Calculated properties

crystal & space group & case & functional & remark & result & lab value \\
\hline
RP Ba₂HfO₄ & - & (001) film at 0% biaxial strain, space group I4/mmm, the ideal Ruddlesden-Popper cell's axes a ≤ b & PBEsol & the same calculation in r2SCAN+rVV10 missed its lab check; r2SCAN+rVV10 missed a lab check of how strain shifts anatase's soft mode & soft phonon frequency for polarization along a 94 cm^-1; soft-mode frequency ω_s in the b direction 94 cm^-1; frequency of the soft mode polarized along c 138 cm^-1; soft-mode share of the a-axis lattice permittivity 0.61; soft-mode fraction of the ionic dielectric constant along b 0.61; relative contribution of the soft mode to the lattice dielectric constant along c 0.36 & - \\
antiphase boundary on (0 1 1) with displacement vector 1/2[1 0 0] in fluorite AuAl2 & - & - & r2SCAN & - & area-normalized excess volume 0.02 angstrom; minimum Al–Al separation 2.73 angstrom; shortest Al-Au contact 2.58 angstrom; minimum Au–Au separation 3.09 angstrom & - \\
amorphous SiO₂ with a surface Si-CH₃ density of 4.1 nm⁻² & - & etch step (*O)3Si(CH3) + HF(g) + H2O(g) → (*O)2SiF(CH3) + *OH + H2O(g) (HF breaking the Si-O back bond, with H2O as the proton's relay), at the Si that starts bonded to O at 1.62, O at 1.64, O at 1.67 and C at 1.85 Å, whose 1.62 Å bond breaks, 1.45 nm² cell & HSE06-D3(BJ)//r2SCAN+rVV10 & r2SCAN+rVV10 missed its lab check on barriers; may include the release of crowding strain; one patch of a glass that a learned potential made; one site of one small amorphous model & barrier height ΔE‡ above the adsorbed pre-reaction complex 1.04 eV; E_TS (relative to separated reactants) 0.00 eV; backward activation energy E_a,b (adsorbed products as reference) 0.58 eV & - \\
Si(CH₃)(OH)(a) → SiCH₃(a) + OH(a) on the tungsten (110) surface & - & - & harmonic transition-state theory on optB88-vdW//rev-vdW-DF2 & the same calculation in rev-vdW-DF2 missed its lab check on barriers & log10(k_f/s⁻¹) at 200 °C 11.1; log10(k_f/s⁻¹) at 300 °C 11.4; log10(k_f/s⁻¹) at 400 °C 11.6; log10 k_b (s⁻¹ per site, unit coverages) at 300 °C 4.8 & - \\
InGaZnO₄ (amorphous) & - & O atom (bonded to 2 In, 1 Ga and 1 Zn; 2.67 Å from the defect) at interstitial H (charge -1; as H on metal; nearest metals Zn at 1.6 Å, In at 1.9 Å, Zn at 2.6 Å, Ga at 3.0 Å and In at 3.3 Å) & HSE06 on r2SCAN geometries & such values missed their lab check; a learned potential made the glass; usually not the lowest form at this charge & nuclear quadrupole coupling constant C_Q of ¹⁷O -2.60 MHz & - \\
amorphous oxide with a metal composition of In:Ga:Zn = 1:3:2 & - & O vacancy (charge +1; the missing O was bonded to 2 In, 1 Ga and 1 Zn; nearest metals In at 2.1 Å, Zn at 2.2 Å, In at 2.4 Å, Ga at 3.0 Å and Zn at 3.1 Å) & HSE06 on r2SCAN geometries & not checked against measurements; a learned potential made the glass; this form is never the stable one in HSE06 & standard deviation σ of the entire In, Ga and H hyperfine pattern in ESR 270.9 mT; overall ESR hyperfine broadening from In, Ga and H nuclei (standard deviation σ, single dominant nucleus excluded) 21.2 mT; spin participation number divided by the number of atoms in the cell (N ≈ 170) 0.053 & - \\
indium monoantimonide (InSb) & F4̄3m & (111) intrinsic stacking fault, under 2% tensile biaxial strain in the plane & HSE06 on r2SCAN geometries & the cell has little or no gap & change in electron potential energy across the fault in the direction of the cation face 0.010 eV & - \\
hydroxylated monoclinic ZrO₂(1̄11) facet bearing 4.5 bridging OH groups per square nanometer & - & reaction butanal → butanal* (bound by its C and its O), 1.33 nm² cell, gas at 10 Pa & transition-state theory on r2SCAN+rVV10 & this method missed its lab check on sticking probabilities; includes a rearrangement of the surface; the product can fall back, so it assumes a further step that takes 1 s; with estimated vibrations & log10 of the net turnover frequency in s⁻¹ at 150 °C, neglecting competing reactions -2.2; log10 of the net turnover frequency in s⁻¹ at 250 °C, neglecting competing reactions -4.4; log10 of the net turnover frequency in s⁻¹ at 350 °C, neglecting competing reactions -6.0; log10 of the net turnover frequency in s⁻¹ at 450 °C, neglecting competing reactions -7.2 & - \\
gas-phase reaction BFCl2 → BCl2 + F & - & - & a collision-limit estimate on ωB97M(2)//PBE0-D3(BJ) & not checked against measurements & upper bound on log10(k∞/s⁻¹) at 200 °C -58.6; upper bound on log10(k∞/s⁻¹) at 300 °C -45.4; upper bound on log10(k∞/s⁻¹) at 400 °C -36.1 & - \\
the gas-phase dissociative ionization e⁻ + Si(allyl)Me3 → SiMe3⁺ + allyl + 2 e⁻ & - & - & PBE0-D3(BJ)//ωB97X-D3(BJ) & not checked against measurements & thermodynamic threshold energy at 0 K 9.31 eV & - \\
amorphous In-Zn oxide (In:Zn = 1:1) & - & O atom (bonded to 1 In and 3 Zn at 1.96 to 2.12 Å), defect-free, quenched sample 3 & r2SCAN with semicore states & such values missed their lab check; a learned potential made the glass; the sign means little, as η is near 1 & nuclear quadrupole coupling constant C_Q of ¹⁷O -2.01 MHz & - \\
C54 titanium digermanide & Fddd & (010) top surface, current along [100], single crystal with fully diffuse surfaces, with a the shortest axis and c the longest & r2SCAN + a Boltzmann size-effect model & not checked against measurements; its bulk resistivity comes from a calculation that missed its lab check & ρ(295 K) of a square wire, w = h = 5 nm 37.0 μΩ-cm; ρ(295 K) of a square wire, w = h = 10 nm 24.9 μΩ-cm; ρ(295 K) of a square wire, w = h = 20 nm 18.7 μΩ-cm & - \\
amorphous Al₂O₃ surface with an OH density of 7.2 nm⁻² & - & reaction O-H* + AlMe2(OiPr) → O-AlMe(OiPr)* + CH4 (AlMe2(OiPr) = isopropoxodimethylaluminium) at a full inhibitor layer of acetylacetone (enol) (bound by Hacac + OH* → C5H7O2* + H2O; 3.6 per nm²), less one molecule per cell,, 1.11 nm² cell & optB88-vdW//r2SCAN+rVV10 & not checked against measurements; one patch of a glass that a learned potential made; the slab has a lower form & apparent activation energy relative to the separated reactants -0.45 eV; barrier height measured from the adsorbed state 0.98 eV; shift of the transition-state energy by the inhibitor, inhibited less uninhibited surface, each at its best site 1.37 eV; reaction energy to the adsorbed products, relative to the separated reactants -1.60 eV; reaction energy including product desorption, relative to the separated reactants -1.58 eV & - \\
clean Si(001)-2×1 & - & band of the rock of SiH2 bonded to C and Si (mixed with the motion of the slab's own bonds; one mode per cell) at the reacting site after the step SiH3CH3(g) → SiH2CH3* + H* (at the two atoms of one dimer (bare Si and bare Si)), 2.4 nm² cell & PBEsol & the product may have lower forms & harmonic vibrational wavenumber ν̃ 428 cm^-1 & - \\
BaMg4Si3 & P4/mmm & - & r2SCAN & - & lattice constant a 4.607 angstrom; unit-cell parameter c 8.597 angstrom & a = 4.612 Å \\
molybdenum monophosphide (MoP) & P6̄m2 & free-standing (0001) slab, 0.8 nm thick,, 5 atomic layers, both faces Mo-terminated, with 5.5 Cl atoms/nm² adsorbed in an ordered layer on the top face & RPBE on rescaled r2SCAN geometries & not checked against measurements; the adsorbed atoms are so close that they probably repel and overlap & adsorption energy per Cl atom relative to ½ Cl₂ (negative = bound, no ZPE) -2.76 eV & - \\
interstitial hydrogen near the Si(001)/SiO₂ interface (model 2) & - & 5.3 Å into the amorphous SiO2 from interface 1, bonded to 1 O at charge +1, bonded to 1 Si at charge -1 & r2SCAN & one site in one model; shallow levels aren't counted; its depth differs with its charge & stable charge state q for E_F = E_V (Si) 1 e; stable defect charge at the n-type limit of the Si gap (E_F = E_CBM) -1 e & - \\
gaseous AlHI2 & - & name: hydridodiiodoaluminium & ωB97M-V//ωB97X-D3(BJ) & - & Al 3p character of the excess-electron orbital in the relaxed anion 41 %; Al 3s character of the excess-electron orbital in the relaxed anion 25 %; I 5p character of the excess-electron orbital in the relaxed anion 21 %; H 1s character of the excess-electron orbital in the relaxed anion 6 %; contribution from outside the free atoms' occupied shells to the extra electron's orbital in the optimised anion 7 %; RMS orbital radius of the additional electron in the relaxed negative ion 2.2 angstrom & - \\
Ga₂O₃ (amorphous) & - & O atom (bonded to 3 Ga; 2.38 Å from the defect) at interstitial H (charge -1; as H on metal; nearest metals Ga at 1.5 Å, Ga at 2.9 Å, Ga at 2.9 Å, Ga at 3.0 Å and Ga at 3.0 Å) & HSE06 on r2SCAN geometries & such values missed their lab check; a learned potential made the glass; usually not the lowest form at this charge; includes a lasting rearrangement of the glass & nuclear quadrupole coupling constant C_Q of ¹⁷O 6.59 MHz & - \\
splitting of surface-bound SiH₂Cl₂ into surface-bound SiHCl₂ and H on the Ni/Si-terminated (111) face of NiSi already carrying 2.6 adsorbed silicon atoms per square nanometer & - & 1.16 nm² cell & r2SCAN+rVV10//rev-vdW-DF2 & the same calculation in rev-vdW-DF2 missed its lab check on clean surfaces' barriers & reaction barrier measured from the adsorbed reactant 0.30 eV; transition-state energy relative to the separately adsorbed products 1.14 eV; transition-state energy referenced to the vapour-phase reactant -0.10 eV & - \\
MoO(OH)Br₂(a) + H(a) → MoOBr₂(a) + H₂O(a) on Mo₃Si(110) (Si-terminated) & - & - & optB88-vdW//rev-vdW-DF2 & the same calculation in rev-vdW-DF2 missed its lab check & ΔE‡ from the separately adsorbed reactants 1.55 eV & - \\
amorphous oxide with a metal composition of In:Ga:Zn = 4:1:1 & - & O atom (bonded to 3 In and 1 Zn; 3.77 Å from the defect) at interstitial H (charge -1; as a hydroxyl; nearest metals In at 2.3 Å, Zn at 2.4 Å, In at 2.5 Å, Zn at 2.5 Å and In at 2.7 Å) & HSE06 on r2SCAN geometries & such values missed their lab check; a learned potential made the glass; it may ionize in a larger cell; metals trap two of the electrons, and in HSE06 such forms are almost never as stable as charge +1 & nuclear quadrupole coupling constant C_Q of ¹⁷O 1.72 MHz & - \\
anatase titanium(IV) oxide & - & Fe dopant on a Ti site (Fe(Ti)), in its lowest form at each charge & HSE06 & the supercell may bias an open shell's anisotropy; not checked against measurements & hydrostatic strain-induced shift in formation energy for charge state q = 0 at ΔV/V = -1.5% -24 meV; hydrostatic strain-induced shift in formation energy for charge state q = 0 at ΔV/V = +1.5% 19 meV; E_form(ε_biax = +2%) − E_form(ε_biax = 0), (001) plane, q = 0 -131 meV; change in defect formation energy at -1% strain under uniaxial stress along [100], charge state 0 2 meV; change in defect formation energy at +1% strain under uniaxial stress along [100], charge state 0 -41 meV & - \\
freestanding Hf₀.₅Zr₀.₅O₂ membrane with (111) faces and 2 cation layers, derived from the polar oIII polymorph (Pca2_1) & - & polar axis c, Hf and Zr in alternate planes, in-plane lattice relaxed, with areas as cut, bare, faces named by its polarization as cut & PBEsol on r2SCAN+rVV10 geometries & not checked against measurements; the film left that phase as it relaxed, and what it became depends on the search & surface excess energy per unit area relative to the parent crystal, averaged over both sides 0.866 J/m2; ΔE_tot w.r.t. the bulk P21/c phase 668.7 meV per cation; vacuum level difference between the polar faces (positive minus negative) -0.38 eV & - \\